DFT results

Q: What does r2SCAN+rVV10 give for ordered SrAl1.5Ga2.5S7 [P1, #1]?
A: The m_e* is 0.40 m_0.

Task: estimate the PET-OMAD-S (machine-learned potential) result for BeAg2SiS4 [I-4, #82] (remark: without LO-TO splitting).
Answer: ω_max(Γ) 521 cm^-1

Task: estimate the r2SCAN0 result for double perovskite Ba2CdTeO6.
Answer: computed bandgap 4.10 eV
In the lab, Ba2CdTeO6 (I4/m) shows a band gap of 3.3 eV (powder, diffuse reflectance).

Task: estimate the PBEsol result for ordered Mg0.5Hg0.5Se0.75Te0.25 [R3m, #160] ((11-20) in-plane biaxial strain of +1%).
Answer: ΔE vs. the undeformed cell 1.205 meV atom⁻¹ and mean in-plane stress (negative in compression) 0.675 GPa

Task: estimate the r2SCAN result for PdNi2AgSn2 [Cmmm, #65] (biaxially strained by +2.4% in the (100) plane, cell otherwise fixed).
Answer: lowest zone-centre optic mode frequency (negative when imaginary) 37.10 cm^-1

Q: What does WC give for B2 TiCu [Pm-3m, #221]?
A: The computed bandgap is 0.00 eV.

Q: What does HSE06 give for NaAgHgGeSSe3 [P1, #1] ((010) in-plane biaxial strain of -2%)?
A: The first-shell S bond distance (max.) is 2.661 angstrom and the out-of-plane strain normal to (010) is 2.413 %.

Task: estimate the r2SCAN result for FePt5 [Cmmm].
Answer: density of states within about 0.2 eV of the Fermi energy 0.733 states/eV per atom, spin polarisation near the Fermi level -14.45 % and max. atomic spin moment m_s 3.569 μB